[DFT (PBEsol)] Hf2N (hafnium nitride) (space group P-3m1): density of states within about 0.2 eV of the Fermi level = 0.815 states/eV per atom, mean Fermi velocity = 3.006 10⁵ m/s, Drude plasma energy (mean over directions) = 4.214 eV, Drude plasma energy (in the basal plane) = 4.020 eV, Drude plasma energy (along c) = 4.578 eV, resistivity times mean free path, ρλ (mean over directions) = 10.26 10⁻¹⁶ Ω m²
[r2SCAN+rVV10] MgRh2Al (space group P4/mmm): formation energy = -0.87 eV per atom
[HSEsol] Mg3Ca intermetallic (space group Fm-3m), on the lattice of Mg3La (remark: doubtful: the k-mesh, or the interpolation on it, may be too coarse): density of states within about 0.2 eV of the Fermi level = 0.468 states/eV per atom, mean Fermi velocity = 7.779 10⁵ m/s
[WC] ZnIn2 intermetallic (space group I4/mcm), on the lattice of AgIn2: density of states within about 0.2 eV of the Fermi level = 0.378 states/eV per atom
[HSE06 hybrid DFT] HfPt intermetallic (space group P4/nmm): computed band gap = 0.00 eV
[HSE06 hybrid DFT] Sr2HfO4 (strontium hafnium oxide) (space group Pbam), +3% biaxial strain in the (001) plane: lowest optical phonon at the zone centre (negative if imaginary) = 60.95 cm⁻¹
[r2SCAN meta-GGA] Mg2Pb3S5 (space group R-3m), -1% uniaxial strain along [1-100] (remark: without LO-TO splitting): highest zone-center phonon = 327 cm⁻¹
[HSE06 hybrid DFT] GeSi3 (space group P-6m2), -3% biaxial strain in the (0001) plane, other dimensions held: computed band gap = 0.88 eV
[DFT (PBEsol)] Ta3Cr (space group P4/mmm), -2% biaxial strain in the (100) plane: density of states within about 0.2 eV of the Fermi level = 1.148 states/eV per atom, mean Fermi velocity = 4.765 10⁵ m/s, energy relative to the unstrained cell = 10.91 meV/atom, mean in-plane stress, positive in tension = -5.691 GPa
[DFT-LDA] AgSSeY (space group R3m): formation energy = -1.36 eV per atom
[r2SCAN meta-GGA] MgSSeTe2Zn3 (space group Pm): lowest optical phonon at the zone centre (negative if imaginary) = 46.46 cm⁻¹
[HSE12s] Na2PtF6 (space group Fm-3m): computed smallest direct gap = 5.432 eV
[r2SCAN+rVV10] Ti4NbCo5 (space group P4/mmm): volume = 13.5 Å³ per atom
[PET-OMat-S (machine-learned potential)] SiSn (space group Cm), at 3 GPa: lowest optical phonon at the zone centre (negative if imaginary) = 48.37 cm⁻¹
[DFT (PBEsol)] Na2CaZnF6 (space group Fm-3m) (remark: without LO-TO splitting): highest zone-center phonon = 541 cm⁻¹
[DD-RSH-CAM] As4CsMg3RbSi (space group P2), +1.5% shear strain between [010] and [100]: computed smallest direct gap = 2.208 eV
[PBEsol+D3(BJ)] Al2Au2SSe3 (space group Pm) (remark: doubtful: it relaxed to a cell whose proportions differ from the given one's by over 8%): computed band gap = 0.83 eV
[DFT (PBEsol)] In5GaAl2O12 (indium gallium aluminum oxide) (space group P1), +3% biaxial strain in the (100) plane, other dimensions held: computed band gap = 1.35 eV
[DD-RSH-CAM] AsRhTe (space group P2_13): computed smallest direct gap = 1.147 eV
[r2SCAN meta-GGA] Cu2TiTe3 (copper titanium telluride) (space group Imm2): volume = 27.2 Å³ per atom; vs experiment: Cu2TiTe3 (C2/m): volume 22.98 Å³/atom (diffraction)
[HSE06 hybrid DFT] IO6PtRb (space group P312): computed band gap = 3.87 eV
[r2SCAN meta-GGA] BaBrPSr (space group R3m): static dielectric constant = 12.1
[r2SCAN meta-GGA] CdSe2Te2Zn3 (space group Cm), +3.6% biaxial strain in the (001) plane (remark: without LO-TO splitting): highest zone-center phonon = 194 cm⁻¹
[r2SCAN+SOC] CsF6RbTe (space group P3), -1% biaxial strain in the (0001) plane: energy relative to the unstrained cell = 0.499 meV/atom, mean in-plane stress, positive in tension = -0.428 GPa
[r2SCAN meta-GGA] Cu3Au-type Pd3Sn, +3.6% biaxial strain in the (001) plane: energy relative to the unstrained cell = 23.26 meV/atom, mean in-plane stress, positive in tension = 5.953 GPa
[DFT (PBEsol)] Ba2Sr2SbBr5 (space group Immm): formation energy = -2.04 eV per atom
[rVV10] BaO4Sb2 (space group R-3m): lowest optical phonon at the zone centre (negative if imaginary) = 52.00 cm⁻¹
[SCAN+rVV10] BaAl2O4 (space group Ama2), +1% biaxial strain in the (001) plane: energy relative to the unstrained cell = 1.639 meV/atom, mean in-plane stress, positive in tension = 1.945 GPa
[DFT (PBEsol)] Al3AsGaN3 (space group Cm), at 4 GPa: density of states within about 0.2 eV of the Fermi level = 0.091 states/eV per atom
[PBE0] Na2AgCl3 (sodium silver chloride) (space group Immm), -2% biaxial strain in the (001) plane: volume = 21.8 Å³ per atom
[SCAN] AlPtS2 (aluminum platinum sulfide) (space group R-3m): density of states within about 0.2 eV of the Fermi level = 0.407 states/eV per atom, mean Fermi velocity = 4.342 10⁵ m/s
[r2SCAN meta-GGA] RhPt2Zn intermetallic (space group Cmmm), -4.5% biaxial strain in the (001) plane, other dimensions held (remark: without LO-TO splitting): highest zone-center phonon = 289 cm⁻¹